DFT results

Calculations on hexagonal MoAg (P-6m2) with DFT (PBEsol) yield a volume of 15.9 Å³ per atom.
With DFT (PBE), we obtain for trigonal InScAl2N4 (P3m1) (with the lattice vectors of InGaAl2N4) a hole mass (harmonic mean over directions) of 0.761 m_e.
With DFT (PBE), we obtain for rhombohedral In3Al2As2Sb3 (R3m) (ε_biax = +2% in the (0001) plane) a lattice constant a of 4.533 Å, a lattice constant c of 53.96 Å, a density of 4.741 g/cm³, a mean distance to the nearest neighbour of 2.683 Å, a shortest distance from Al to its first shell of neighbours of 2.480 Å and a longest distance from Al to its first shell of neighbours of 2.747 Å.
Calculations on rhombohedral LaCeH6 (R-3m) with DFT (PBE) (remark: doubtful) yield a density of states within about 0.2 eV of the Fermi level of 0.885 states/eV per atom.
Calculations on TiNbSi2 (Pmmm) (+3% uniaxial strain along [010], other dimensions held) with DFT (PBEsol) yield a computed band gap of 0.00 eV.
With Tersoff (force field), we obtain for wurtzite Si0.5Ge0.5 (P63mc) (uniaxially strained by -2.4% along [0001]) a lowest optical phonon at the zone centre (negative if imaginary) of 120.6 cm⁻¹.
Calculations on rhombohedral LaBiFe2O6 (R32) (without spin polarization) with DFT (PBEsol) yield a volume of 10.8 Å³ per atom.
Calculations on trigonal ordered K0.5Na0.5Cl (P-3m1) (ε_biax = -0.75% in the (0001) plane) with rev-vdW-DF2 yield a hole mass (harmonic mean over directions) of 1.374 m_e, an energy relative to the unstrained cell of 0.403 meV/atom and a mean in-plane stress, positive in tension of -0.330 GPa.
Calculations on α-Zn3P2 (P42/nmc) (ε_biax = -0.8% in the (001) plane) with DFT (PBE) yield a lattice constant a of 8.060 Å, a lattice constant c of 11.52 Å, a density of 4.583 g/cm³, a mean distance to the nearest neighbour of 2.363 Å, a shortest distance from Zn to its first shell of neighbours of 2.334 Å and a longest distance from Zn to its first shell of neighbours of 2.613 Å. Measurements on unstrained Zn3P2 (tetragonal D5_9 type, P42/nmc) find a density of 4.55 g/cm³. Measurements on unstrained Zn3P2 (tetragonal, Zn3P2 type (D5_9), P42/nmc) find a = 8.113, c = 11.47 Å (single crystal, single-crystal X-ray diffraction).
Calculations on α-quartz SiO2 (at p = 6 GPa) with GW (G0W0@PBE) yield a computed smallest direct gap of 9.409 eV. Experimentally, SiO2 (P42/mnm) at ambient pressure has an optical gap of 8.75 eV (single crystal, 290 K, optical absorption threshold).
With GW (G0W0@PBEsol), we obtain for Al2PAs (Pmn21) a computed smallest direct gap of 2.015 eV.
Calculations on monoclinic ZrSn3S8 (C2/m) with optB88-vdW yield a formation energy of -0.79 eV per atom.
Calculations on ScAlO3 (C2/c) (at 12 GPa) with HSEsol yield a computed smallest direct gap of 5.878 eV.
With SCAN, we obtain for hexagonal ordered Li3P0.5As0.5 (P-6m2) (ε_biax = +1.5% in the (10-10) plane) a mean electron effective mass of 0.31 electron masses.
With r2SCAN+D3(BJ), we obtain for tetragonal CuCdS2 (P-4m2) (at p = 2 GPa) a density of states within about 0.2 eV of the Fermi level of 0.764 states/eV per atom and a mean Fermi velocity of 3.040 10⁵ m/s.
Calculations on monoclinic GaGeSiO6 (P2) (ε_biax = +1.5% in the (010) plane) with MACE-MPA-0 (machine-learned potential) yield an energy relative to the unstrained cell of 1.178 meV/atom and a mean in-plane stress, positive in tension of 0.745 GPa.
With rVV10+U, we obtain for orthorhombic Pb2ZrTiO6 (Pmm2) a bulk modulus of 105 GPa. Experiment gives PbZr0.5Ti0.5O3 (alloy) a bulk modulus of 76 GPa (ceramic, sample possibly porous).
Calculations on sphalerite ZnSe with DFT (PBE) yield a volume of 23.5 Å³ per atom. Experimentally, it has a volume of 22.55 Å³/atom (diffraction).
With DFT (PBEsol), we obtain for an ultrathin sheet of B3P2N an electron affinity of 3.60 eV.
With Stillinger-Weber (force field), we obtain for wurtzite HgTe (ε_biax = +0.75% in the (11-20) plane) a volume of 33.9 Å³ per atom. When unstrained HgTe (F-43m) is measured, the volume is 33.50 Å³/atom (diffraction).
With hybrid DFT (HSE06), we obtain for hexagonal ordered AlTe0.5Se0.5 (P-6m2) (+1.5% shear, axes [11-20] and [0001]) (remark: doubtful: it includes the strain energy of another functional's geometry) an energy relative to the unstrained cell of 0.178 meV/atom.
Calculations on rhombohedral Ag3MnF6 (R-3) with PBE+U yield a formation energy of -1.83 eV per atom.
With DFT (PBE), we obtain for monoclinic Sc5GaN6 (C2/m) a computed smallest direct gap of 0.827 eV.
With DFT (PBE), we obtain for monoclinic KLiH2O2 (Pm) a volume of 13.4 Å³ per atom.